DFT results

Calculations on orthorhombic ThHf2N4 [Pnma, #62] with DFT (r2SCAN) yield an energy of formation of -1.87 eV/atom. With rev-vdW-DF2, we obtain for hexagonal VSe2 [P63/mmc, #194] an energy of formation of -0.72 eV/atom. With r²SCAN+U, we obtain for orthorhombic V2Mo2O11 [Pnma, #62] an energy of formation of -2.07 eV/atom. Calculations on orthorhombic CaTeO3 [Pmmn, #59] with HSE06+D3 yield an energy of formation of -1.99 eV/atom. In experiments on CaTeO3 (phase not stated), the formation enthalpy is -1123 kJ/mol, or -2.328 eV/atom. With hybrid DFT (HSE06), we obtain for triclinic NaBi5O8 [P-1, #2] an energy of formation of -1.17 eV/atom. With r²SCAN+rVV10, we obtain for rhombohedral BiZnO3 [R3, #146] an energy of formation of -1.26 eV/atom. With r²SCAN+U, we obtain for monoclinic Na2NiSnO4 [P2/m, #10] an energy of formation of -1.80 eV/atom. Calculations on monoclinic Sr8Bi11PO38 [P2, #3] with r²SCANh yield an energy of formation of -1.61 eV/atom. Calculations on hexagonal Hf2ZrAl [P63/mmc, #194] with DFT (r2SCAN) yield an energy of formation of -0.07 eV/atom. With HSEsol, we obtain for tetragonal CuHg2BSe4 [I-4, #82] an energy of formation of -0.27 eV/atom. Calculations on tetragonal V4Ga2N [I41/amd, #141] with DFT (r2SCAN) yield an energy of formation of -0.57 eV/atom. Calculations on monoclinic CuZn3O(PO4)2 [C2/m, #12] with DFT (r2SCAN) yield an energy of formation of -1.92 eV/atom. With r²SCAN+rVV10, we obtain for orthorhombic Sr3GeS4 [Pmn21, #31] an energy of formation of -1.91 eV/atom. Calculations on Ti3VO [Pm-3m] (no spin) with DFT (r2SCAN) yield an energy of formation of -1.13 eV/atom. With DFT (r2SCAN), we obtain for γ-CsPbI3 [Pnma] an energy of formation of -1.21 eV/atom. Measurements on CsPbI3 (Pnma) find a formation enthalpy of -538.9 kJ/mol (solution calorimetry in DMSO). With r²SCAN+rVV10, we obtain for orthorhombic KCuHfTe3 [Cmcm, #63] an energy of formation of -0.90 eV/atom. With DFT (r2SCAN), we obtain for Zr3SnO8 [Cmmm] an energy of formation of -3.21 eV/atom. Calculations on triclinic ReHg8As7P8 [P1, #1] with r²SCAN+rVV10 yield an energy of formation of 0.13 eV/atom. With DFT (r2SCAN), we obtain for Zr48Si15Bi [P1] an energy of formation of -0.58 eV/atom. Calculations on rhombohedral SrHf(BO3)2 [R-3, #148] with r²SCAN+rVV10 yield an energy of formation of -3.24 eV/atom. With r²SCANh, we obtain for monoclinic ordered Pb2Hf0.125Ti0.875O4 [Cm, #8] an energy of formation of -2.07 eV/atom. Calculations on orthorhombic Ca2Pd4Ga3 [Cmce, #64] with DFT (r2SCAN) yield an energy of formation of -0.80 eV/atom. With DFT (r2SCAN), we obtain for rhombohedral Li6Cu7 [R-3m, #166] an energy of formation of -0.04 eV/atom. With r²SCAN+rVV10, we obtain for Y3ZrN4 [Cmmm] an energy of formation of -2.05 eV/atom.